DFT results

Q: What does DFT-r2SCAN give for CoAl2O4 (Fd-3m)?
A: The average volume per atom is 9 Å3/atom.

Q: What does DFT-PBE give for Mn₃Zn₂O₈ (R3̄m)?
A: The largest atomic magnetic moment is 2.40 μB, the volume magnetization μ_0M is 0.00 T and the FM stabilisation energy against the most favourable competing order is -2 meV per magnetic atom.

Task: estimate the r²SCAN+U result for VLiBO₄ (Cmcm).
Answer: calculated minimum direct band gap 1.78 eV

Q: What does HSE06+D3 give for Cu₂SrSe₂ (Pnnm)?
A: The average volume per atom is 21 Å3/atom.

Q: What does r²SCAN+U give for U₄O₉ (Pm3̄m)?
A: The largest atomic magnetic moment is 1.73 μB, the volume magnetization μ_0M is 0.44 T and the FM stabilisation energy against the most favourable competing order is 4 meV per magnetic atom.

Task: estimate the DFT-r2SCAN result for HfTaN3 (Cmcm) (wavelength: 633, thickness: 10).
Answer: optical reflectivity at a wavelength of 633 nm 33 %, plasmonic figure of merit −ε′/ε″ at 633 nm 0.00, lightness index L* 64, a* value 2, CIELAB b* -1 and C*_ab 2

Task: estimate the DFT-r2SCAN result for KAlICl3 (P212121).
Answer: calculated band-gap energy 5.0 eV

Q: What does DFT-r2SCAN give for Eu₂PCl (R3̄m)?
A: The shear modulus is 26.6 GPa and the E is 64 GPa.

Q: What does DFT-HSE06 give for CoRb₂O₃ (Cmme)?
A: The calculated minimum direct band gap is 3.09 eV and the crystallographic density D_x is 3.79 g cm⁻³.

Task: estimate the DFT-r2SCAN result for InPd₂ (P6₃/mmc).
Answer: decomposition energy (negative if stable) 28 meV per atom and DOS at E_F 0.31 per eV per atom

Q: What does DFT-HSE06 give for TiB₄O₈ (I4̄2m)?
A: The E_f is -2.6 eV per atom.

Task: estimate the DFT-PBE result for nevskite (BiSe).
Answer: average volume per atom 32 Å3/atom
In experiments on BiSe (Fm-3m), the volume is 26.87 Å³/atom (diffraction).

Task: estimate the r²SCAN+rVV10 result for PuSI (Pmmn).
Answer: average volume per atom 36 Å3/atom

Q: What does DFT-r2SCAN give for IrRb₂Te₂ (Immm) (remark: the magnetic order is undecided)?
A: The magnetic moment is 0.2 Bohr magnetons per atom.

Q: What does DFT-HSE06 give for Tl2SnCl6 (Fm-3m)?
A: The calculated minimum direct band gap is 3.70 eV.

Task: estimate the DFT-r2SCAN result for FeCoP2 (P21/c).
Answer: magnetic moment 0.0 Bohr magnetons per atom

Task: estimate the r²SCAN+rVV10 result for Sn₂TlCl₅ (I4/mcm).
Answer: average volume per atom 27 Å3/atom

Task: estimate the DFT-PBE result for Ti₃CrN₄ (Pm3̄m).
Answer: largest atomic magnetic moment 2.02 μB, volume magnetization μ_0M 0.35 T, magnitude of the spin polarisation P at the Fermi energy 4 % and FM stabilisation energy against the most favourable competing order 79 meV per magnetic atom

Task: estimate the DFT-r2SCAN result for Al₃CuPt₂Zr₃ (P6̄2m).
Answer: magnetic moment 0.0 Bohr magnetons per atom

Q: What does r²SCAN+rVV10 give for Ti₂PtO₆ (P3̄1m)?
A: The bulk modulus B_0 is 70 GPa.

Task: estimate the DFT-r2SCAN result for BaSnBi2 (P4/mmm).
Answer: crystallographic density D_x 8.44 g cm⁻³, decomposition energy (negative if stable) 145 meV per atom, cohesive energy (E_coh) 2.92 eV per atom and DOS at E_F 0.68 per eV per atom

Task: estimate the DFT-r2SCAN result for rock salt YbO.
Answer: average volume per atom 14 Å3/atom
Measurements on YbO (Fm-3m) find a volume of 14.35 Å³/atom (diffraction).

Task: estimate the r²SCAN+D4 result for W₃TeI₄ (P1̄).
Answer: crystallographic density D_x 7.93 g cm⁻³ and decomposition energy (negative if stable) 70 meV per atom

Q: What does DFT-r2SCAN give for TiRb₂SiO₅ (C2/m)?
A: The average volume per atom is 19 Å3/atom.